Calculated properties

With vdW-DF, we obtain for rutile VO2 (P42/mnm) a density of states N(E) averaged over approximately EF ± 0.2 eV of 0.548 states/eV per atom, a spin polarization ratio near the Fermi energy of 99.80 % and a largest single-site spin moment (m_max) of 1.069 Bohr magnetons.
With HSE06@PBE, we obtain for SrCa2F6 (110) (Immm) (13.0 Å thin film) an IP of 9.67 eV.
With r2SCAN meta-GGA, we obtain for the (11-20) surface of eta-Hf3N2 (R-3m) (8.0 Å film) a ⟨dNN⟩ of 2.146 Å, a film thickness t from the outermost nuclear positions of 6.388 Å and a smallest interatomic separation of 2.045 Å.
Calculations on InF3 (R-3c) with DFT-LDA (remark: doubtful: it relaxed to a cell whose proportions differ from the given one's by over 8%) yield a cell volume per atom of 13.5 Å³/atom. Measurements on it find a volume of 15.19 Å³/atom (diffraction).
Calculations on CsPbBr2Cl (P4/mmm) with GGA-PBE yield an electron effective mass of 0.23 m0.
Calculations on a sheet of ZrV2O6H2 with GGA-PBE yield an a-axis length of 5.810 Å and a thickness between the outermost atoms of 6.563 Å.
Calculations on the (11-20) surface of Zr2CS MAX phase (P63/mmc) (6.8 Å film) with GGA-PBE yield a work function of 3.35 eV.
Calculations on a neutral Ge vacancy (site 2 of 2) in Si3CGe2 (P3m1) (supercell of 24 atoms) with r2SCAN meta-GGA yield a density of states N(E) averaged over approximately EF ± 0.4 eV of 0.232 states/eV per atom.
With HSE06 hybrid DFT, we obtain for the (001) surface of rock-salt SnTe (Fm-3m) (15.7 Å film) a computed energy gap of 0.43 eV. When bulk SnTe (rock-salt, Fm-3m) is measured, the band gap is 0.3 eV (0 K, direct).
With DFT-LDA, we obtain for Ga incorporated on the In sublattice (site 2 of 2) in Mg5In2 (C2/m) (Ga doping level: 25%) a density of states N(E) averaged over approximately EF ± 0.4 eV of 0.375 states/eV per atom.
Calculations on TaNb2V3N6 (P-6) with GGA-PBEsol yield a ΔEf of -1.28 eV per atom.
Calculations on InGaAl2Se6 (R3) with HSE06@PBE yield a computed widest gap in the density of states around EF of 0.909 eV and a computed gap between the highest occupied and lowest unoccupied levels of 0.909 eV.
Calculations on KNaGeF6 (110) (F-43m) (5.9 Å thin film) with GGA-PBE yield a computed energy gap of 5.53 eV.
With DFT-LDA, we obtain for A15 Nb3Ga (Pm-3n) a cell volume per atom of 16.4 Å³/atom. In the lab, it shows a volume of 17.21 Å³/atom (diffraction).
With GGA-PBE, we obtain for K2PtCl6-type Rb2TiCl6 (111) (17.7 Å thin film) a surface energy per unit area of 0.06 J/m^2.
Calculations on Sn incorporated on the Ga sublattice in zinc-blende GaSb (1 in every 16 substituted) with GGA-PBE yield an a-axis length of 6.263 Å, an average distance from the dopant site to its 4 nearest neighbors of 2.879 Å and a per-atom volume change ΔV/V0 of 2.179 %.
Calculations on an atomically thin sheet of WS2 (P6_3/mmc) (3 monolayers) with MACE-MPA-0+D3(BJ) (machine-learned potential) yield a cleavage energy Ecl of 0.50 J/m^2.
With GGA-PBEsol, we obtain for a neutral In-on-Sc antisite defect (site 1 of 2) in Sc3InN4 (I4/mmm) (supercell of 40 atoms) a computed widest gap in the density of states around EF of 0.850 eV and a computed gap between the highest occupied and lowest unoccupied levels of 0.850 eV.
With MACE-MPA-0 (machine-learned potential), we obtain for Ag2CuSn (Pm) a cell volume per atom of 17.8 Å³/atom.
Calculations on a neutral N vacancy in ZrTiN2 (P-6m2) (36-atom cell, from the pure elements) with GGA-PBEsol yield a formation energy of 3.18 eV.
Calculations on a neutral N interstitial in willemite-II Si3N4 (I-43d) (28-atom cell) with HSE06@PBE yield a computed widest gap in the density of states around EF of 2.153 eV, a computed gap between the highest occupied and lowest unoccupied levels of 1.475 eV, a net spin magnetisation per cell of 1 Bohr magnetons and a largest single-site spin moment (m_max) of 0.182 Bohr magnetons. Experimentally, undoped Si3N4 (amorphous) has a band gap of 5.0 eV (298 K).
Calculations on B2 CsBr with GGA-PBEsol yield an average high-frequency dielectric constant of 3.192, a static refractive index n(0) averaged over directions of 1.786 and a double refraction (ne − no) of 0.000. In experiments on it, the electronic permittivity is 2.83 and the refractive index is 1.663 (at 10600 nm).
With GGA-PBE, we obtain for the (110) surface of B20 PtAl (P213) (10.4 Å film) a ⟨dNN⟩ of 2.553 Å, a film thickness t from the outermost nuclear positions of 9.605 Å and a smallest interatomic separation of 2.520 Å.
Calculations on L11 NiCu (11-20) (R-3m) (4.9 Å thin film) with RPBE (remark: doubtful: it includes the strain energy of another functional's geometry) yield a surface energy per unit area of 2.19 J/m^2.